{"compound": "Mo3Cr3Ge2", "space_group": "R32", "method": "DFT (LDA)", "electronic density of states near the Fermi level (within about 0.2 eV) [states/eV per atom]": 0.684}
{"compound": "Zn2AuBaGe", "space_group": "I4mm", "method": "r²SCAN+rVV10", "electronic density of states near the Fermi level (within about 0.2 eV) [states/eV per atom]": 0.334}
{"compound": "TaWNiAl5", "space_group": "Pmm2", "method": "DFT (LDA)", "electronic density of states near the Fermi level (within about 0.2 eV) [states/eV per atom]": 0.474}
{"compound": "CoPbBaGe2", "space_group": "I4mm", "method": "DFT (LDA)", "electronic density of states near the Fermi level (within about 0.2 eV) [states/eV per atom]": 0.518}
{"compound": "ZrTe", "space_group": "P-6m2", "system": "+2.4% axial strain along [11-20] at fixed cross-section", "method": "LAK", "electronic density of states near the Fermi level (within about 0.2 eV) [states/eV per atom]": 0.139}
{"compound": "AuCu3Pd", "space_group": "Cm", "system": "at 12 gigapascals", "method": "DFT-PBEsol", "electronic density of states near the Fermi level (within about 0.2 eV) [states/eV per atom]": 0.313}
{"compound": "Al5CuIrTa", "space_group": "P3m1", "method": "MS2", "electronic density of states near the Fermi level (within about 0.2 eV) [states/eV per atom]": 0.426}
{"compound": "C40 NbSi2", "space_group": "P6_222", "method": "DFT-PBEsol", "electronic density of states near the Fermi level (within about 0.2 eV) [states/eV per atom]": 0.391, "VRH shear modulus G [GPa]": 149.4, "VRH Young's modulus [GPa]": 354.3, "energy relative to the P6422 phase [meV atom⁻¹]": 0.00, "Poisson's ratio νH in the Hill approximation": 0.185, "longitudinal sound velocity vl (polycrystalline) [km/s]": 8.212, "measured": "shear modulus = 153.2 GPa (single crystal, resonant ultrasound spectroscopy), Young's modulus = 362 GPa, Poisson's ratio = 0.18 (single crystal, isotropic average of resonant ultrasound elastic constants)"}